| formula | space group | system | measured | functional | remark | formation energy [eV/atom] |
|---|---|---|---|---|---|---|
| Nb3Se2S4 | - | sheet | - | PET-OMat-S (machine-learned potential) | - | -0.97 |
| Ge₁₁Si | Cm | - | - | rev-vdW-DF2 | doubtful: it includes the strain energy of another functional's geometry | 0.01 |
| tin germanide (Sn₅Ge₇) | C2 | - | - | r²SCAN+rVV10 | doubtful: it includes the strain energy of another functional's geometry | 0.16 |
| K3LaCl6 | Fm-3m | - | - | GGA-PBEsol | - | -2.08 |
| ilmenite-type SnTiO3 | R-3 | - | - | MACE-MPA-0 (machine-learned potential) | - | -2.51 |
| Cu3Au-type VPt₃ | - | - | VPt3 (I4/mmm): formation enthalpy = -110 kJ/mol (direct synthesis calorimetry at 1473 K) | GGA-PBEsol | - | -0.45 |
| MgPtAgGa intermetallic | F4̄3m | - | - | GGA-PBE | - | -0.34 |
| EuCoGe | Pnma | - | - | PBE+U | - | -0.29 |
| calcium carbide (CaC₂) | I4/mmm | - | formation enthalpy = -59.8 kJ/mol (C11, 298 K) | PET-OMat-S (machine-learned potential) | - | -0.08 |
| Nb4TaN5 | R-3m | - | - | GGA-PBE | - | -1.03 |
| barium lead oxide (BaPbO₂) | P4/mmm | - | - | r²SCAN | - | -1.93 |
| ZrNbTi2Si4 | Cmmm | - | - | PET-OMat-S (machine-learned potential) | - | -0.48 |
| tungsten titanium oxide (WTiO₄) | Cmmm | - | - | MS2 | doubtful: it includes the strain energy of another functional's geometry | -2.50 |
| barium iron cobalt oxide (Ba₂FeCoO₆) | Fm3̄m | - | - | LDA | - | -2.11 |
| B₂NP | P6̄m2 | - | - | rVV10 | - | 0.10 |
| Cs4Ge3S3 | Fmm2 | - | - | PET-OMat-S (machine-learned potential) | - | -0.57 |
| tantalum vanadium carbide (TaVC₂) | P6̄ | - | - | GGA-PBEsol | - | -0.01 |
| W₄Se₅Te₃ | P3m1 | - | - | PET-MAD-S 1.6+D3(BJ) (machine-learned potential) | - | -0.39 |
| cubic SrRuO₃ | Pm3̄m | - | - | GGA-PBEsol | - | -1.88 |
| SnSi₅C₄Ge₂ | Cm | - | - | LDA | doubtful: it includes the strain energy of another functional's geometry | 0.38 |
| Ag₂Bi₂S₃Te₃ | Cm | - | - | PBE+D3(BJ) | doubtful: it includes the strain energy of another functional's geometry | -0.05 |
| iron cobalt silicide (FeCo₃Si₄) | R3 | - | - | GGA-PBE | doubtful: it includes the strain energy of another functional's geometry | -0.54 |
| MnFePt₂ intermetallic | Pmmm | - | - | LDA | doubtful: it includes the strain energy of another functional's geometry | -0.17 |
| cadmium manganese tantalum oxide (Cd₂Mn₂Ta₂O₉) | P3̄c1 | - | - | PBE+U | - | -2.49 |